crystal	symmetry	case	method	remark	volume [Å³/atom]	lab value
rhombohedral Ga$_{6}$AlP$_{6}$As	R3m	at 4 GPa	SevenNet-0+D3(BJ) (machine-learned potential)	-	19.6	-
tetragonal Pb$_{4}$CdS$_{4}$Te	I4/m	-	MACE-MPA-0 (machine-learned potential)	-	27.9	-
monoclinic Ti$_{6}$P$_{2}$O	C2/m	-	SevenNet-0 (machine-learned potential)	-	14.0	-
YGaH6	Fm-3m	-	LAK	-	14.4	-
Sb3S4	R-3m	-	vdW-DF3-opt2	-	24.3	-
Cs2InBiBr6	Fm-3m	-2% biaxial strain in the (001) plane	HSE06 hybrid DFT	-	40.8	-
infinite-layer SrCuO$_{2}$	-	(100)-plane biaxial strain: -3.6%	GGA-PBEsol	-	12.3	-
PtHgF6	R-3	+1.6% uniaxial strain along [0001]	r2SCAN meta-GGA	-	14.1	-
trigonal BaSrHg$_{2}$Sb$_{2}$	P$\bar{3}$m1	-	GGA-PBEsol	-	30.5	-
orthorhombic Cu$_{2}$GeS$_{3}$	Imm2	at 2.5 GPa	r2SCAN meta-GGA	-	17.8	-
monoclinic Al$_{2}$InGa$_{5}$As$_{7}$Sb	Pm	+0.5% strain applied along the [001] axis	r2SCAN meta-GGA	-	24.3	-
monoclinic ZnAl$_{2}$SnN$_{4}$	Pm	(001)-plane biaxial strain: +2%	r2SCAN meta-GGA	-	12.2	-
PbSnS2	P21/m	-	r²SCAN+rVV10	-	25.0	-
Sr3MgO4	Pm-3m	-	HSE03	-	15.7	-
tetragonal As$_{2}$OS$_{2}$	P4/nmm	-	rVV10	-	17.8	-
orthorhombic Nb$_{8}$Mo$_{6}$FeNi	Fmmm	at 3 GPa	r2SCAN meta-GGA	-	15.9	-
tetragonal Sr$_{2}$Zn$_{3}$Ge$_{5}$	P$\bar{4}$m2	-	GGA-PBEsol	-	20.8	-
wurtzite GaAs	P6$_{3}$mc	(11$\bar{2}$0)-plane biaxial strain: +3%	HSE06 hybrid DFT	-	23.9	unstrained GaAs (F-43m): volume = 22.59 Å³/atom (diffraction)
orthorhombic Ti$_{3}$MoCo$_{2}$Si$_{3}$	Amm2	(001)-plane biaxial strain: -1%	GGA-PBEsol	-	13.1	-
Rh2Cu3	R-3m	-	AM05	-	12.4	-
rhombohedral CdBi$_{2}$S$_{4}$	R$\bar{3}$m	-	HSE06+D3	-	24.5	-
tetragonal Rh$_{3}$IrAl$_{4}$	P4/mmm	(110)-plane biaxial strain: -1%	GGA-PBEsol	-	13.0	-
monoclinic SeO$_{2}$	Cc	-	rev-vdW-DF2	doubtful: it relaxed to a cell whose proportions differ from the given one's by over 8%	15.8	SeO2 (P42/mbc): volume = 14.65 Å³/atom (173 K, diffraction)
MgMnW2O8	P2	spins parallel	PBEsol+U	doubtful: the cell isn't fully relaxed	11.2	-
tetragonal CuO	P4$_{2}$/mmc	(110)-plane biaxial strain: +2.25%	r²SCAN-L	-	11.0	unstrained CuO (C2/c): volume = 10.13 Å³/atom (diffraction)
orthorhombic Nb$_{11}$W	Immm	-	r2SCAN meta-GGA	-	17.8	-
Mn2TaS4	C2/m	-	GGA-PBEsol	-	15.3	-
B1 TlCl	-	(110)-plane biaxial strain: +1%	GAM	-	36.5	unstrained TlCl (Pm-3m): volume = 29.68 Å³/atom (diffraction)
monoclinic Ga$_{5}$Al$_{3}$As$_{8}$	Cm	at 4 GPa	PET-OMat-S (machine-learned potential)	-	22.4	-
orthorhombic SrSc$_{2}$O$_{4}$	Ama2	-	HSE06 hybrid DFT	-	17.4	-
trigonal TiVCSi	P$\bar{3}$m1	-2.4% strain applied along the [0001] axis	r2SCAN meta-GGA	-	11.9	-
triclinic C$_{14}$H$_{6}$Mn$_{2}$O$_{6}$	P$\bar{1}$	-	r²SCAN+rVV10	-	11.4	volume = 12.14 Å³/atom (150 K, diffraction)